1. LuLi (Pm-3m), at the lattice parameters of LuAu: PET-MAD-S 1.6 (machine-learned potential) polycrystalline P-wave velocity 4.109 km s⁻¹, shear sound speed (polycrystalline) 1.971 km s⁻¹, θD^el 237.9 K
2. TaNb (Pm-3m): PET-OMat-S (machine-learned potential) polycrystalline P-wave velocity 4.021 km s⁻¹, shear sound speed (polycrystalline) 1.209 km s⁻¹, θD^el 155.7 K; vs experiment: TaNb (alloy, Im-3m): Debye temperature 260 K (calorimetric, low-temperature specific heat)
3. AuSb2 (Pa-3): PET-OMAD-S (machine-learned potential) polycrystalline P-wave velocity 3.400 km s⁻¹, shear sound speed (polycrystalline) 1.567 km s⁻¹, θD^el 180.3 K; vs experiment: Debye temperature 152 K (from 197Au recoil-free fraction, Mössbauer recoil-free fraction)
4. GeC7 (P-43m): PET-OMAD-S (machine-learned potential) polycrystalline P-wave velocity 12.54 km s⁻¹, shear sound speed (polycrystalline) 8.080 km s⁻¹, θD^el 1376 K